Computed values

tetragonal SnSrO$_{3}$, +3% isotropic strain within the (001) plane by N12 → atomic volume 14 Å³/atom; vs measured: unstrained SnSrO3 (Pnma): volume 13.07 Å³/atom (diffraction)
monoclinic TaHf$_{3}$S$_{2}$Te$_{5}$Se (space group Pm, #6), +3% isotropic strain within the (010) plane by r2SCAN+D3(BJ) → average DOS within approximately ±0.4 eV of the Fermi level 0.384 states/eV per atom, E(ε) − E(0) 9.935 meV/atom, mean in-plane stress (negative in compression) 1.800 GPa
tetragonal AlCdMg$_{6}$ (space group P4/mmm, #123) by r2SCAN meta-GGA → mass density 2.821 g/cm3, mean nearest-neighbor separation 3.070 Å, unit-cell parameter a 4.364 Å, c 8.817 Å, average distance from the Cd site to its 12 nearest neighbors 3.121 Å
Ta8Pb (space group I4/mmm) by HISS → average DOS within approximately ±0.2 eV of the Fermi level 0.740 states/eV per atom
monoclinic TaAsP (space group P2/c, #13), [010] axis strained uniaxially by -0.8% by DFT (PBEsol) → atomic volume 17 Å³/atom
cubic TiSrO$_{3}$ (space group Pm$\bar{3}$m, #221), +2.4% isotropic strain within the (111) plane by optB88-vdW → atomic volume 13 Å³/atom; vs measured: unstrained TiSrO3 (Pm-3m): volume 11.85 Å³/atom (diffraction)
hexagonal PdPt$_{2}$La$_{3}$Mg$_{3}$ (space group P$\bar{6}$2m, #189), -0.5% isotropic strain within the (0001) plane by MS1 → atomic volume 23 Å³/atom
tetragonal CoTa$_{2}$ (space group I4/mcm, #140) by WC (remark: doubtful: the average over energy may be far from the value at the Fermi level itself, and can even change the other way) → average DOS within approximately ±0.2 eV of the Fermi level 0.858 states/eV per atom
hexagonal Co$_{2}$Pt$_{3}$Mo (space group P$\bar{6}$m2, #187) by r2SCAN meta-GGA → net magnetization 0.8 μB per atom
monoclinic Hg$_{2}$MgS$_{3}$ (space group Cm, #8), Cm ordered phase by TASK → computed bandgap energy 1.5 eV
NaLiTa2O6 (space group R3), R3 order with 50% unlike pairs by SevenNet-l3i5+D3(BJ) (machine-learned potential) → E$_{form}$ -2.6 eV/atom
rhombohedral HgCrO$_{2}$ (space group R$\bar{3}$m, #166), spin-parallel state by r2SCAN meta-GGA → average DOS within approximately ±0.4 eV of the Fermi level 0.392 states/eV per atom, spin polarization near E$_{F}$ 77.60 %, highest spin magnetic moment among all atomic sites 2.554 μ_B
TaNbCo2Si4 (space group P-4m2) by OFR2 → average DOS within approximately ±0.2 eV of the Fermi level 0.784 states/eV per atom
tetragonal Ta$_{8}$Ge (space group I4/mmm, #139) by r2SCAN+SOC → computed bandgap energy 0.0 eV
rhombohedral LaClAt$_{2}$ (space group R3m, #160) by rev-vdW-DF2 → elastic constant C$_{33}$ 18.67 GPa, elastic constant C$_{44}$ 6.46 GPa, ν$_{VRH}$ 0.326
monoclinic ordered Sr$_{0.5}$Ca$_{0.5}$PdAl$_{2}$Si (space group C2, #5) by r2SCAN meta-GGA → average DOS within approximately ±0.2 eV of the Fermi level 0.267 states/eV per atom